Computed values

[GGA-PBEsol] GeSiO4 (P21/c), +1% uniaxial strain along [100]: computed Eg^dir = 2.703 eV
[PET-OMat-S (machine-learned potential)] InGaAsSb (R3m), -2% uniaxial strain along [0001]: strain-induced change in total energy = 2.820 meV atom⁻¹, axial stress under uniaxial loading (tensile positive) = -1.482 GPa
[HSE] Y2Te2S, nanosheet: computed Eg^dir = 2.074 eV
[LDA] HgCoO2 (R3m) (remark: not the ground state; doubtful: it includes the strain energy of another functional's geometry): formation energy per atom = -0.62 eV/atom
[LDA] SnGeSb2Te5 (Cm), -1% uniaxial strain along [001]: computed band gap = 0.00 eV
[GGA-PBEsol] GeC (No. 51): D(E) averaged from about 0.2 eV below to about 0.2 eV above EF = 0.179 states/eV per atom
[vdW-DF-cx] NbIr3 (No. 221): V/N = 14.7 Å³/atom; vs expt.: volume 14.75 Å³/atom (diffraction)
[r²SCAN] CsCu2I3 (No. 63), +2.25% biaxial strain in the (010) plane: cell parameter a = 11.68 Å, lattice parameter b = 13.51 Å, lattice constant c = 5.635 Å, ρ_calc = 4.785 g/cm3, average nearest-neighbor distance = 2.843 Å, distance from cesium to the closest atom in its first coordination shell = 3.941 Å; vs expt.: CsCu2I3 (Cmcm): a = 10.505, b = 13.147, c = 6.072 Å (diffraction, on the paper's own axes); unstrained CsCu2I3 (Cmcm): density 5.01 g/cm³ (single crystal)
[GGA-PBE] Sn3GeO8 (No. 71), -1.5% uniaxial strain along [010]: V/N = 11.8 Å³/atom
[GGA-PBEsol] Mn2SeTe (No. 115) (remark: not the ground state): average electron speed at the Fermi level = 2.323 10⁵ m/s, highest spin moment of any atom = 4.240 Bohr magnetons
[GGA-PBE] rock-salt ScSe (No. 225): elastic stiffness constant C44 = 21.60 GPa, unscreened plasma energy averaged over polarisation directions = 5.849 eV, orientation-averaged ρλ product = 9.565 10⁻¹⁶ Ω m², polycrystalline Poisson's ratio ν (Hill average) = 0.296, polycrystalline P-wave velocity = 5.176 km s⁻¹, S-wave velocity of the polycrystalline material = 2.787 km s⁻¹
[GFN1-xTB (tight binding)] GeSi11 (No. 25): lowest zone-center optical phonon frequency (negative if imaginary) = 79.14 1/cm
[optB86b-vdW] Ru4GeSi3 (No. 146) (remark: doubtful: it includes the strain energy of another functional's geometry): formation energy per atom = -0.48 eV/atom
[rev-vdW-DF2] TiSi2O6 (No. 5): V/N = 14.0 Å³/atom
[MACE-MPA-0 (machine-learned potential)] Cd2Hg3Se3Te2 (No. 160): elastic stiffness constant C44 = 11.24 GPa, polycrystalline Poisson's ratio ν (Hill average) = 0.340, polycrystalline P-wave velocity = 2.889 km s⁻¹, S-wave velocity of the polycrystalline material = 1.421 km s⁻¹, θD from elastic constants = 147.7 K
[rigid-ion Morse (force field)] Mg2Zn3O5 (No. 119), +0.75% uniaxial strain along [001]: V/N = 11.8 Å³/atom